Simulation summary

crystal & space group & case & experiment & functional & remark & result \\
\hline
Si₇C & Cm & - & - & DFT-r2SCAN & - & wavenumber of the lowest-lying optical phonon at the Brillouin zone centre (negative if imaginary) 104.7 cm⁻¹ \\
ScPtAg & I4mm & - & - & DFT-HSE06 & - & theoretical energy gap 0.00 eV \\
10H-zinc sulphide & - & +1.5% biaxial strain in the (11-20) plane & - & Stillinger-Weber (force field) & - & strain energy per atom 2.631 meV/atom; average in-plane stress (tensile positive) 1.415 GPa \\
Pb₂GeSSe₂ & I4mm & - & - & B3LYP & - & theoretical smallest valence-to-conduction band gap at the same k-point 1.831 eV \\
ScAs₃Se₄Te₂ & Cm & - & - & HSE06+D3(BJ) & - & theoretical smallest valence-to-conduction band gap at the same k-point 0.935 eV \\
LaAs₂O₄Br & P4/mmm & - & - & DFT-PBEsol & without LO-TO splitting & ω_max(Γ) 525 cm⁻¹ \\
NiAg₄Al₅ & P4/mmm & - & - & DFT-r2SCAN & - & volume per atom 15.4 Å³/atom \\
SnSi₅ & I4̄m2 & at 3 GPa & - & DFT-PBEsol & without LO-TO splitting & ω_max(Γ) 496 cm⁻¹ \\
ordered YGa₀.₅Al₀.₅ & Fm3̄m & - & - & MACE-MPA-0 (machine-learned potential) & - & wavenumber of the lowest-lying optical phonon at the Brillouin zone centre (negative if imaginary) 127.9 cm⁻¹ \\
YInN2 & I41/amd & - & - & DFT-PBEsol & - & Debye temperature (elastic) 514.5 K \\
CdIn₄P₄Se & R3m & - & - & DFT-PBEsol & - & volume per atom 25.9 Å³/atom \\
ordered Sn₀.₄Si₀.₂Ge₀.₄ & Cm & - & - & DFT-HSE06 & - & ΔHf 0.09 eV/atom \\
Sr₃Y₄O₉ & R3 & - & - & GAM & - & average ε∞ 3.814; orientationally averaged refractive index in the long-wavelength limit 1.953; birefringence (ne − no) 0.016 \\
MoPtNi2 & I4/mmm & - & - & LAK & - & volume per atom 13.4 Å³/atom \\
InVSe₂ & P6̄m2 & +2.25% shear strain between [0001] and [1-100] & - & DFT-r2SCAN & - & mean nearest-neighbour distance 2.594 Å; shortest Se–neighbor distance in the first coordination shell 2.467 Å; longest Se bond length in the first coordination shell 2.471 Å \\
TaCu5 & P4/mmm & - & - & DFT-PBEsol & - & D(E) averaged from about 0.2 eV below to about 0.2 eV above EF 0.494 states/eV per atom; direction-averaged ωp 6.418 eV; Drude plasma frequency for light polarized in the basal plane 6.987 eV; c-axis Drude plasma frequency 5.094 eV; direction-averaged ρλ 7.817 10⁻¹⁶ Ω m²; resistivity–mean free path product in the basal plane 6.599 10⁻¹⁶ Ω m² \\
MnP-type PdSi & Pnma & -3.6% biaxial strain in the (100) plane & unstrained PdSi (Pnma): volume 14.65 Å³/atom (diffraction) & DFT-HSE06 & - & volume per atom 14.1 Å³/atom \\
CaSiTeO6 & P-6c2 & - & - & DFT-r2SCAN & without LO-TO splitting & ω_max(Γ) 827 cm⁻¹ \\
4H-silicon carbide & P6₃mc & - & band gap 3.26 eV (4H, below 5 K) & r2SCAN+D3(BJ) & - & theoretical energy gap 2.63 eV \\
ZrTi2Se6 & P-3m1 & -3.6% uniaxial strain along [1-100] & - & HSE06+D3(BJ) & - & D(E) averaged from about 0.2 eV below to about 0.2 eV above EF 0.106 states/eV per atom; strain energy per atom 10.42 meV/atom; σ (uniaxial, tension positive) -4.281 GPa \\
ordered TaGe₀.₂₅Sn₀.₇₅ & P4̄3m & - & - & DFT-PBEsol & - & ΔHf 1.50 eV/atom \\
LaGa₃O₆ & Pc & - & - & DFT-PBEsol & - & polycrystalline longitudinal elastic wave velocity vl 6.073 km/s; polycrystalline transverse sound velocity 3.021 km/s; Debye temperature (elastic) 455.7 K \\
TiPtCu₄ & F4̄3m & +4.5% shear strain between [110] and [001] & - & DFT-PBEsol & without LO-TO splitting & ω_max(Γ) 398 cm⁻¹ \\
ordered Hg₀.₅Mg₀.₅Se & Pmc2₁ & - & - & r2SCAN0 & - & theoretical energy gap 2.46 eV \\